Computed values

SiO₂ (space group P6₄22), (0001) plane strained biaxially by -2.4% | PBEsol | average volume per atom 13.5 Å^3/atom [experiment: unstrained SiO2 (P6222): volume 13.23 Å³/atom (diffraction)]
AuAg₉InSb (space group Pm) | PBEsol | average volume per atom 17.6 Å^3/atom
AlNbO₄ (space group Pbcn) | SevenNet-0 (machine-learned potential) | average volume per atom 10.4 Å^3/atom
Al2B2N3Sb (space group P-6m2) | r2SCAN+rVV10 | average volume per atom 14.1 Å^3/atom